| formula | symmetry | functional | r2SCAN band gap without spin-orbit coupling [eV] | observed |
|---|---|---|---|---|
| Sr2Sn3O8 | C2/m | r²SCAN | 3.07 | - |
| H<sub>10</sub>B<sub>2</sub>N<sub>2</sub> | Pc, no. 7 | r²SCAN | 6.60 | - |
| FrAgGeO3 | C2/m | r²SCAN | 2.18 | - |
| Li<sub>2</sub>HgGeF<sub>8</sub> | C2/m, no. 12 | r²SCAN | 3.58 | - |
| Ca<sub>3</sub>Ti<sub>2</sub>O<sub>7</sub> | Imm2, no. 44 | r²SCAN | 2.64 | Ca3Ti2O7 (Cmc21): band gap = 3.94 eV (single crystal, 300 K, optical absorption) |
| C<sub>12</sub>H<sub>9</sub>BrCl<sub>2</sub>N<sub>2</sub>O<sub>4</sub> | P-1, no. 2 | r²SCAN | 3.33 | - |
| ZnPdPt<sub>2</sub>O<sub>6</sub> | Cmmm, no. 65 | r²SCAN | 1.00 | - |
| CaBi<sub>2</sub>PtO<sub>6</sub> | R3, no. 146 | r²SCAN | 1.80 | - |
| RbLiInF<sub>5</sub> | C2/c, no. 15 | r²SCAN | 6.01 | - |
| Cs2PtTeSe | Imm2 | r²SCAN | 1.19 | - |
| C<sub>20</sub>H<sub>16</sub>Cl<sub>4</sub> | P-1, no. 2 | r²SCAN | 3.98 | - |
| CuRhSe2 | P21/m | r²SCAN | 0.32 | - |
| C12H15F3N4O2Sn | P-1 | r²SCAN | 4.33 | - |
| Rb2LiIrCl6 | P-3m1 | r²SCAN | 2.25 | - |
| Rb4As2S5 | Cm | r²SCAN | 2.42 | - |
| CsBaNbS<sub>4</sub> | P2<sub>1</sub>/m, no. 11 | r²SCAN | 2.63 | - |